Computed values

Compound, Symmetry, Case, Functional, Volume [Å³/atom], experimental value
Sc2PN, "P4/mmm, No. 123", -, r²SCAN+D3(BJ)-ATM, 15.1, -
InIrNbLi, "F-43m, No. 216", -, DFT (r2SCAN), 15.9, -
InKS, "P2_1/m, No. 11", -, mBEEF, 31.9, -
La2Y2GePTe2, P2/m, -, PET-OMat-S (machine-learned potential), 29.4, -
Na3KH2O2Cl2, "Pm, No. 6", -, DFT (r2SCAN), 16.4, -
GaAu2CaGe, "I4mm, No. 107", -, optB86b-vdW, 20.6, -
VW3CN, "Imm2, No. 44", -, DFT (r2SCAN), 11.8, -
CuLiF2, "R-3m, No. 166", -, SevenNet-l3i5 (machine-learned potential), 11.1, -
Co3Ru3MoTi, "P4mm, No. 99", -, mBEEF, 12.5, -
ZrTaC2, "P-6, No. 174", -, DFT (PBEsol), 13.1, -
BaMnSO, P21/m, -1% biaxial strain in the (010) plane, hybrid DFT (HSE06), 20.1, -
Zr4NiCu, Cmmm, -, DFT (r2SCAN), 18.9, -
Ti6CSb, "R-3, No. 148", -, r²SCAN+rVV10, 16.2, -
SnGeSi, "C2/m, No. 12", -0.8% (100) biaxial strain, hybrid DFT (HSE06), 25.1, -
Zn2MgO3, "Imm2, No. 44", -, optB88-vdW, 12.3, -
Sn3AuBa, "I4mm, No. 107", -, WC, 27.9, "volume 27.75 Å³/atom (293 K, diffraction)"
CuLi2As, "P6_3/mmc, No. 194", -, HSEsol, 14.6, -
IrMnHf2, "I4/mmm, No. 139", -, MACE-MPA-0 (machine-learned potential), 16.7, -
Mo6Ta, "R-3m, No. 166", -1% (0001) biaxial strain, EAM (force field), 15.7, -
Zn2SeSF2, P1, -, DFT (PBEsol), 20.3, -
ZnHgCd4Te6, "P3m1, No. 156", -, hybrid DFT (HSE06), 34.3, -
RuNiSrGe2, "F222, No. 22", -, DFT (r2SCAN), 18.6, -
Sb4Se4BrCl3, "P3m1, No. 156", -, HSE06+D3, 29.1, -
AlZnPS, "R3m, No. 160", +2% (10-10) biaxial strain, DFT (r2SCAN), 20.5, -
CdLiNaO2, "C2/m, No. 12", +0.75% (001) biaxial strain, hybrid DFT (HSE06), 13.1, -
Ti3WSi2Ge2, "Pmmm, No. 47", -, MACE-MPA-0 (machine-learned potential), 15.4, -
AgLiAl2Se4, I-4, -, WC, 23.6, -
Ba2STe, R3m, -, DFT (PBEsol), 48.8, -
SnCdNaRbS4, "I-4, No. 82", -, DFT (r2SCAN), 27.6, -
Al2PtRh, "Cmmm, No. 65", -, r²SCAN+SOC, 13.8, -
AuCs3IBr, "Imm2, No. 44", -, hybrid DFT (HSE06), 53.9, -
V3NbTa, "Cm, No. 8", pressure: 6 GPa, SevenNet-0 (machine-learned potential), 15.1, -